RuGa2 (space group Fddd) by r2SCAN -> lattice constant a 4.728 Å, b lattice parameter 8.189 Å, c-axis length 8.684 Å, crystallographic density Dx 9.503 g/cm3, average nearest-neighbor distance 2.558 Å, shortest Ga nearest-neighbour distance 2.558 Å [lab value: a = 8.19, c = 8.712 Å (orthorhombic TiSi2 type, ceramic, powder XRD, on the paper's own axes)]
K2SnSeTe (space group P21/m) by r2SCAN -> mean electronic dielectric constant ε∞ 5.927, direction-averaged n(0) 2.435
Na4GaI5 (space group I4/m) by r2SCAN -> me* 0.37 m_0
Mg3CdS4 (space group R-3m) by r2SCAN -> cell volume per atom 18.3 Å³ per atom
Pb4SnTe5 (space group R-3m, no. 166) by HSE06 -> calculated E_gap 0.96 eV [lab value: Pb0.8Sn0.2Te (alloy, Fm-3m): band gap 0.21 eV (300 K, p-type, electrolyte contact, near-surface region, capacitance-voltage extrapolation)]
Au2InGaTe4 (space group I-4), at 8 GPa by rev-vdW-DF2 (remark: without LO-TO splitting) -> highest-frequency Γ mode without LO–TO splitting 220 cm^-1
scandium(III) sulfide (space group Immm, no. 71) by PBEsol -> ΘD (elastic) 434.2 K
Ga2AlAsSb2 (space group P3m1), +0.75% uniaxial strain along [0001] by PET-OMat-S (machine-learned potential) -> total energy per atom referenced to zero strain 0.464 meV per atom, axial stress under uniaxial loading (tensile positive) 0.714 GPa
ordered In0.8Al0.2Sb0.6P0.4 (space group Cm, no. 8) by LDA -> cell volume per atom 28.9 Å³ per atom
AlCdInSc (space group Pmmm, no. 47) by WC -> N(E) within ~0.2 eV of EF 0.355 states/eV per atom
ordered Zn2Si0.5Ge0.5O4 (space group F-43m, no. 216) by PBEsol -> cell volume per atom 10.0 Å³ per atom
gadolinium orthogallate (space group C2/m, no. 12) by r2SCAN -> net magnetization 1.40 μB per atom
anatase-type tin dioxide (space group I41/amd, no. 141) by r2SCAN -> κl,avg (300 K) 23.93 W/m-K, κph(300 K) perpendicular to the c axis 26.93 W/m-K [lab value: SnO2 (P42/mnm): thermal conductivity 30.3 W/(m K) (ceramic, 311 K, 98% SnO2, bulk density 6.62 g/cm3); SnO2 (rutile, P42/mnm): thermal conductivity 55 W/(m K) (in the basal plane)]
BrHfI5Na2 (space group I4mm, no. 107) by PBEsol -> calculated E_gap 1.87 eV
Al3As4In3Sb2 (space group P3m1, no. 156), biaxial ε∥ = -3%, (11-20) plane by SG4 -> wavenumber of the lowest-lying optical phonon at the Brillouin zone centre (negative if imaginary) 24.67 cm^-1
Ag3Al5 (space group P-6m2) by optB86b-vdW -> cell volume per atom 16.6 Å³ per atom